According to vdW-DF-cx, the V₂RhCoGe₂(100) surface [Pmn2₁] (d_slab = 7.4 Å) has a density of states within about 0.2 eV of the Fermi level of 0.981 states/eV per atom.

According to BLYP, the VWN₂(100) surface [Imm2] (d_slab = 8.4 Å) has a density of states within about 0.2 eV of the Fermi level of 0.434 states/eV per atom.

At the DFT (PBEsol) level, MgSnS₂ [P4/mmm] shows a density of states within about 0.2 eV of the Fermi level of 0.052 states/eV per atom.

At the DFT (PBE) level, the FeRu(110) surface [P4/mmm] (d_slab = 3.6 Å) (remark: doubtful) shows a density of states within about 0.2 eV of the Fermi level of 2.213 states/eV per atom.

At the DFT (PBE) level, the PbSiGe₂(100) surface [Pmn2₁] (d_slab = 4.2 Å) shows a density of states within about 0.2 eV of the Fermi level of 0.582 states/eV per atom.

At the PW91 level, a (010) slab of copper dialuminide (CuAl₂) [Cmmm] (d_slab = 17.4 Å) shows a density of states within about 0.2 eV of the Fermi level of 0.340 states/eV per atom.

At the DFT (PBE) level, CoNiCu [Imm2] shows a density of states within about 0.2 eV of the Fermi level of 1.192 states/eV per atom, a mean Fermi velocity of 2.316 10⁵ m/s, a spin polarisation near the Fermi level of -73.52 % and a largest spin moment on one atom of 1.648 μB.

According to DFT (PBE), the NbRu₂Al(110) surface [P4/mmm] (d_slab = 4.4 Å) has a density of states within about 0.2 eV of the Fermi level of 0.994 states/eV per atom.

According to DFT (PBEsol), the Zr₃Ga₂(100) surface [P4/mbm] (d_slab = 3.6 Å) has a density of states within about 0.2 eV of the Fermi level of 1.578 states/eV per atom.

At the DFT (PBE) level, TiMoN [I-4m2] shows a density of states within about 0.2 eV of the Fermi level of 0.566 states/eV per atom.

According to DFT (PBEsol), a (101̄0) slab of dinickel phosphide (Ni₂P) [P6̄2m] (d_slab = 10.1 Å) has a density of states within about 0.2 eV of the Fermi level of 0.559 states/eV per atom.

According to DFT (PBEsol), PtPdGeSi [Pmn2₁] has a density of states within about 0.2 eV of the Fermi level of 0.245 states/eV per atom.

According to rVV10, a 2D sheet of 1T-tantalum disulphide (3-layer slab) has a density of states within about 0.2 eV of the Fermi level of 0.554 states/eV per atom.

According to DFT (LDA), the (010) surface of TiTaNbMo3 [Cmm2] (9.1 Å film) has a density of states within about 0.2 eV of the Fermi level of 1.032 states/eV per atom.

According to DFT (r2SCAN), a 2D sheet of TaSTe [R3m] (1 ML) has a density of states within about 0.2 eV of the Fermi level of 0.726 states/eV per atom.

According to DFT (LDA), a (001) slab of dititanium carbide (Ti₂C) [Fd3̄m] (d_slab = 6.4 Å) has a density of states within about 0.2 eV of the Fermi level of 0.776 states/eV per atom.

At the DFT (PBEsol) level, the Ti₂HfCN₂(010) surface [Imm2] (d_slab = 6.5 Å) shows a density of states within about 0.2 eV of the Fermi level of 0.308 states/eV per atom.

At the DFT (PBE) level, B19 TiPt shows a density of states within about 0.2 eV of the Fermi level of 1.022 states/eV per atom and a mean Fermi velocity of 3.364 10⁵ m/s.

At the MS2 level, a 2D sheet of VAsBr [P3m1] (2-layer slab) shows a density of states within about 0.2 eV of the Fermi level of 0.461 states/eV per atom, a spin polarisation near the Fermi level of 25.39 % and a largest spin moment on one atom of 1.102 μB.

According to DFT (PBEsol), the (001) surface of NbGe2 [I4/mmm] (17.0 Å film) has a density of states within about 0.2 eV of the Fermi level of 0.321 states/eV per atom.

According to DFT (PBEsol), the Ni₂AsBi(112̄0) surface [P6̄m2] (d_slab = 5.7 Å) has a density of states within about 0.2 eV of the Fermi level of 0.770 states/eV per atom.

According to DFT (PBEsol), a film with its surfaces parallel to the (112̄0) planes of lutetium diboride (LuB₂) (around 10 angstroms thick, outermost lutetium swapped out for yttrium) has a density of states within about 0.2 eV of the Fermi level of 0.445 states/eV per atom.

According to PBE+D2, MgMnGe [P4/nmm] has a density of states within about 0.2 eV of the Fermi level of 0.535 states/eV per atom, a spin polarisation near the Fermi level of -21.07 % and a largest spin moment on one atom of 2.022 μB. Measurements on it find an ordered moment of 3.3 μB (powder, for Mn, 2 K, neutron diffraction).

At the DFT (PBE) level, a (111) slab of molybdenum (Mo) (d_slab = 4.6 Å) (remark: doubtful) shows a density of states within about 0.2 eV of the Fermi level of 0.703 states/eV per atom.

According to DFT (LDA), Si₂CGe [P3m1] has a density of states within about 0.2 eV of the Fermi level of 0.251 states/eV per atom and a mean Fermi velocity of 5.362 10⁵ m/s.

At the revPBE level, the (11-20) surface of WC-type NbN [P-6m2] (10.3 Å film) shows a density of states within about 0.2 eV of the Fermi level of 0.450 states/eV per atom.

At the DFT (PBEsol) level, the (11-20) surface of Hf4C3N [R-3m] (6.5 Å film) shows a density of states within about 0.2 eV of the Fermi level of 0.325 states/eV per atom.

At the DFT (LDA) level, the L10 AuCu(110) surface [P4/mmm] (d_slab = 4.0 Å) shows a density of states within about 0.2 eV of the Fermi level of 0.337 states/eV per atom.

According to DFT (PBEsol), the monoclinic copper difluoride(010) surface (d_slab = 9.3 Å) has a density of states within about 0.2 eV of the Fermi level of 0.891 states/eV per atom.

According to DFT (r2SCAN), a (100) film of NaGa4 (about 8 Å thick, with In for the outermost Ga) (remark: doubtful) has a density of states within about 0.2 eV of the Fermi level of 0.291 states/eV per atom.

According to DFT (LDA), a 2D sheet of NbSSe [P6₃mc] (2-layer slab) has a density of states within about 0.2 eV of the Fermi level of 0.908 states/eV per atom.

According to DFT (LDA), the (100) surface of LuNi2B2C [I4/mmm] (6.9 Å film) has a density of states within about 0.2 eV of the Fermi level of 0.521 states/eV per atom.